cubic SrPd₅ intermetallic (space group No. 216) by r²SCAN => volume 18.0 Å³/atom [expt.: SrPd5 (P6/mmm): volume = 18.37 Å³/atom (diffraction)]
monoclinic ordered YTa₀.₇₅Nb₀.₂₅O₄ (space group No. 5) by GGA-PBEsol => mh* (harmonic average over directions) 1.798 m₀
tetragonal beryllium sulfide (space group No. 136) by rVV10 (remark: doubtful: it includes the strain energy of another functional's geometry) => formation energy per atom -1.15 eV per atom [expt.: BeS (F-43m): formation enthalpy = -56.1 kcal/mol (298 K)]
CaLaIn4 (space group F-43m) by HSE => formation energy per atom -0.49 eV per atom